When rutile iridium oxide (uniaxial strain ∥ [001]: -4.5%) is calculated with optB88-vdW, the volume is 10.8 Å³ per atom. In the lab, unstrained IrO2 (P42/mnm) shows a volume of 10.68 Å³/atom (diffraction). When Ta3Ir3Ge2Si [P-6] is calculated with DFT-PBEsol, the calculated band gap is 0.00 eV. When InAl2N3 [Cmc21] is calculated with DFT-PBEsol, the density is 4.910 g/cm³, the mean distance to the nearest neighbour is 1.937 Å, the lattice constant a is 9.760 Å, the lattice constant b is 5.611 Å, the lattice constant c is 5.207 Å and the mean distance from the Al site to its 4 nearest neighbours is 1.896 Å. When ordered MgSn0.5Si0.25Ge0.25O3 [R3] is calculated with MACE-MPA-0 (machine-learned potential), the lowest optical phonon at the zone centre (negative if imaginary) is 135.1 cm⁻¹. We ran DFT (r2SCAN) on GePtSi3Ti3 [Pm] and found that its density of states at the Fermi level is 0.575 states/eV per atom. When HfCo6Ge4Si2 [P-6m2] is calculated with AM05, the energy of formation is -0.52 eV per atom. When I3P3Ti2 [Pm] is calculated with r²SCAN+D3(BJ), the calculated band gap is 0.00 eV. When B20 manganese monosilicide [P2_13] (under biaxial strain of +1% in the (001) plane) is calculated with TPSS, the net moment is 0.50 μB per atom. Experiment gives unstrained MnSi (P213) a saturation moment per atom of 0.2 μB (magnetization measurement). When 3C-silicon carbide [F-43m] is calculated with hybrid DFT (HSE06), the calculated smallest direct gap is 5.729 eV. Experimentally, SiC (F-43m) has a smallest direct gap of 6.0 eV (3C, 298 K). When Ge3MoSi3W2 [I4mm] (under biaxial strain of +1% in the (001) plane) is calculated with DFT (r2SCAN), the energy relative to the unstrained cell is 3.971 meV/atom and the mean in-plane stress, positive in tension is 4.552 GPa. When LaVGe4 [F222] is calculated with WC, the density of states within about 0.2 eV of the Fermi level is 0.663 states/eV per atom, the spin polarisation near the Fermi level is -13.36 % and the largest spin moment on one atom is 0.793 μB. When Ni2InSb [P21] (at 12 GPa) is calculated with DFT (LDA), the volume is 14.5 Å³ per atom. When NiSi2Zr [Pmn2_1] (under biaxial strain of +1.6% in the (001) plane) is calculated with MACE-MPA-0 (machine-learned potential), the volume is 14.5 Å³ per atom. We ran DFT (r2SCAN) on maricite sodium manganese phosphate (under biaxial strain of -1% in the (100) plane) (remark: not the ground state) and found that its volume is 11.7 Å³ per atom. In experiments on unstrained NaMnPO4 (Pnma), the volume is 11.46 Å³/atom (diffraction). When AuCuSb [P4/nmm] (lattice parameters set to AuCuAs values) is calculated with DFT-PBE, the density of states within about 0.2 eV of the Fermi level is 0.285 states/eV per atom. When Pb3SSe2 [P-3m1] is calculated with DFT-PBE, the lattice constant a is 4.346 Å, the lattice constant c is 10.65 Å, the density is 7.732 g/cm³ and the mean distance to the nearest neighbour is 3.061 Å. We ran PBE+D3(BJ) on ordered MoReS2.5Se1.5 [Cm] (ε_biax = +3.6% in the (100) plane, all other strains zero) (remark: doubtful) and found that its density of states within about 0.4 eV of the Fermi level is 0.527 states/eV per atom. We ran DFT-PBEsol on SnHfO4 [P-421m] (+1.5% uniaxial strain along [110]) and found that its mean electron mass is 0.38 electron masses. We ran r²SCAN+rVV10 on ordered In0.25Ga0.5Al0.25As [Cm] (remark: doubtful: it includes the strain energy of another functional's geometry) and found that its energy of formation is -0.43 eV per atom. We ran rev-vdW-DF2 on ordered W0.25Mo0.75Se0.5Te1.5 [P3m1] (ε_biax = +4.5% in the (0001) plane, all other strains zero) and found that its mean distance to the nearest neighbour is 2.709 Å, its shortest distance from Mo to its first shell of neighbours is 2.613 Å and its longest distance from Mo to its first shell of neighbours is 2.764 Å. When K2LiTe3 [Cmcm] is calculated with DFT-PBEsol, the density is 3.779 g/cm³, the mean distance to the nearest neighbour is 3.171 Å, the lattice constant a is 14.93 Å, the lattice constant b is 8.958 Å, the lattice constant c is 6.148 Å and the mean distance from the K site to its 6 nearest neighbours is 3.486 Å. We ran DFT (r2SCAN) on BFeMgO4 warwickite and found that its net moment is 0.00 μB per atom. When ordered W0.25Mo0.75SeTe [P-6m2] is calculated with DFT (LDA) (remark: doubtful: the gap is so narrow that the bands may be crossed or inverted), the calculated smallest direct gap is 0.020 eV. We ran DFT-PBEsol on As2BaHg2 [I4/mmm] and found that its lowest optical phonon at the zone centre (negative if imaginary) is 42.52 cm⁻¹.